C5 Ta4 Zr1 (R-3m), +2.4% uniaxial deformation along [0001]
functional: r²SCAN
volume: 11.6 Å³ per atom

MnZrO3 (R-3)
functional: HSE03
net magnetic moment: 0.00 μB per atom

Bi1 Cl6 Na1 Rb2 (P4/mmm), (001) biaxial strain, ε = +2%
functional: GGA-PBE
strain normal to the (001) plane: -1.098 %

O6 Sn1 Sr2 Ti1 (P4/mmm), starting from the P4mm structure
functional: GGA-PBEsol
formation energy: -2.79 eV per atom

C1 Si5 (P-6m2), (0001) biaxial strain, ε∥ = +1%, ε⊥ = 0
functional: revTPSS
calculated band gap: 0.00 eV

Hf1 N6 Ti3 Zr2 (Cm)
functional: optB88-vdW
density of states within about 0.4 eV of the Fermi level: 0.379 states/eV per atom

Al1 Ga6 Sb7 (Imm2), (001) biaxial strain, ε = -0.5%
functional: GGA-PBEsol
energy relative to the unstrained cell: 0.434 meV/atom
mean in-plane stress, positive in tension: -0.430 GPa

Mo1 S1 Se1 (P-3m1)
functional: GW (G0W0@PBE)
calculated band gap: 0.88 eV
experiment: Mo1 S1 Se1 (P3m1): band gap 1.96 eV (film, 1 layer, 13 K, scanning tunnelling spectroscopy)

TaWNi6 (P-6m2)
functional: PET-OMat-S (machine-learned potential)
bulk modulus: 236 GPa

w-boron monoarsenide
functional: GW (G0W0@PBE)
calculated band gap: 1.73 eV
experiment: BAs (cubic (zinc blende), F-43m): band gap 1.82 eV (single crystal, 300 K, UV-visible absorption)

As3 H2 Na1 O9 (P-1), (001) biaxial strain, ε = +1%
functional: GGA-PBEsol
lattice constant a: 7.320 Å
lattice constant b: 7.637 Å
lattice constant c: 7.926 Å
density: 3.676 g/cm³
mean distance to the nearest neighbour: 1.568 Å
shortest distance from O to its first shell of neighbours: 1.009 Å
experiment: As3 H2 Na1 O9 (P-1): a = 7.167, b = 7.575, c = 7.85 Å (diffraction structure determination, on the paper's own axes)

Ge1 O8 Zr3 (Pmmm)
functional: r²SCAN
hole mass (harmonic mean over directions): 2.126 m_e

Al1 Pt3 Zn2 (P4/mmm)
functional: PET-OMat-S (machine-learned potential)
elastic constant C44: 66.84 GPa

ordered PbS0.875Se0.125 (P2/m), (001) biaxial strain, ε = +0.75%
functional: r²SCAN
lattice constant a: 7.405 Å
lattice constant b: 4.275 Å
lattice constant c: 13.97 Å
density: 7.481 g/cm³
mean distance to the nearest neighbour: 2.997 Å
shortest distance from S to its first shell of neighbours: 2.985 Å

Al8 Co1 Ni7 (Pmmm), (001) biaxial strain, ε = +1%
functional: GGA-PBEsol
density of states within about 0.4 eV of the Fermi level: 0.482 states/eV per atom
spin polarisation near the Fermi level: -2.79 %
largest spin moment on one atom: 0.427 μB

Al1 Ga1 In1 P3 (Cm)
functional: GFN1-xTB (tight binding)
volume: 23.1 Å³ per atom

CsHgIBr2 (P4/mmm)
functional: GGA-PBEsol
remark: doubtful: it includes the strain energy of another functional's geometry
formation energy: -1.10 eV per atom

ordered W0.5Mo0.5O3 (Pmm2), -0.75% uniaxial deformation along [001]
functional: SevenNet-l3i5 (machine-learned potential)
energy relative to the unstrained cell: 0.396 meV/atom
uniaxial stress, positive in tension: -1.196 GPa

CoAs (Pnma), -1.5% biaxial strain in the (001) plane
functional: GGA-PBE
lattice constant a: 5.186 Å
lattice constant b: 3.442 Å
lattice constant c: 5.957 Å
density: 8.362 g/cm³
mean distance to the nearest neighbour: 2.309 Å
shortest distance from As to its first shell of neighbours: 2.309 Å
experiment: CoAs (Pnma): a = 5.286, b = 3.488, c = 5.867 Å (diffraction, on the paper's own axes); unstrained CoAs (orthorhombic, Pnma): density 8.22 g/cm³ (298 K)

ordered Mg0.75Cd0.25Ge0.5Si0.5N2 (P1)
functional: r²SCAN
density: 4.498 g/cm³
mean distance to the nearest neighbour: 1.861 Å
lattice constant a: 5.147 Å
lattice constant b: 5.428 Å
lattice constant c: 6.592 Å
mean distance from the Cd site to its 4 nearest neighbours: 2.227 Å

ordered Sn0.25Ge0.75Te (Cm)
functional: GW (G0W0@PBE)
calculated band gap: 0.35 eV

AuSbSSe (Amm2)
functional: GGA-PBEsol
lattice constant a: 3.813 Å
lattice constant b: 3.782 Å
lattice constant c: 11.78 Å
density: 8.402 g/cm³
mean distance to the nearest neighbour: 2.639 Å
shortest distance from Au to its first shell of neighbours: 2.504 Å

Ga4Al4P7As (P3m1), -1% uniaxial strain along [0001]
functional: PBE+D3
hole mass (harmonic mean over directions): 0.292 m_e

TiNbRh4Al2 (Pmm2)
functional: LDA
remark: doubtful: it includes the strain energy of another functional's geometry
formation energy: -0.64 eV per atom